First-principles data

In3AlN2As2 (R3m) was studied in PBEsol, where its volume equals 20.0 Å³/atom.
La2CoSn (R3m, No. 160) (ε_biax = +1.6% in the (11-20) plane) was studied in PBEsol, where its volume equals 24.3 Å³/atom.
ordered Hg0.25Cd0.75S (R3m, No. 160) (using the HgZn3S4 cell parameters) was studied in PBEsol, where its lowest optical phonon at the zone centre (negative if imaginary) equals -37.42 cm⁻¹.
Within PBEsol, SbTeO (I4/mmm, No. 139) (remark: without LO-TO splitting) is found to have a highest zone-center phonon frequency of 335 cm-1.
Experiment gives TaN (P-6m2) a volume of 10.78 Å³/atom (diffraction). Within LDA, WC-type TaN is found to have a volume of 10.4 Å³/atom.
Within revTPSS, Ti2TaSi2 (P4/mbm, No. 127) is found to have a volume of 14.9 Å³/atom.
Within PET-OMat-S (machine-learned potential), ordered Ta0.5Nb0.5PtAu4 (C2/m, No. 12) is found to have a shear modulus (Hill average) of 25.19 GPa, a Young's modulus (Hill average) of 71.86 GPa, a Poisson's ratio (Hill average) of 0.426, a longitudinal speed of sound in a polycrystal of 3.327 km/s, a transverse speed of sound in a polycrystal of 1.191 km/s and an elastic Debye temperature of 155.3 K.
SrCaSbI (R3m, No. 160) was studied in PBEsol, where its long-wavelength refractive index (mean over directions) equals 2.654.
Within r2SCAN, wurtzite Si0.5Ge0.5 is found to have a volume of 21.3 Å³/atom.
Within PBEsol, CaGaAlSe4 (Cmcm, No. 63) is found to have a formation energy of -1.01 eV/atom.
Within PET-OMat-S (machine-learned potential), ordered Ga0.5Al1.5NAs (P3m1, No. 156) is found to have a volume of 16.7 Å³/atom.
MgAuZn2 (I4/mmm) (on the lattice of MgPdZn2) was studied in HSE06, where its lowest optical phonon at the zone centre (negative if imaginary) equals 106.2 cm⁻¹.